Calculated properties

crystal  space group  case  experimental value  functional  volume per atom [Å3/atom]
ScRh₂NiB  #123  +3% biaxial strain in the (110) plane  -  rev-vdW-DF2  13.5
tetragonal HfO₂  -  -  HfO2 (P21/c): volume 11.53 Å³/atom (diffraction)  r2SCAN  10.9
In₄PAsSb₂  #160  at 1.5 GPa  -  GAM  32.2
AuB  P4/nmm  -  -  HSE06  12.2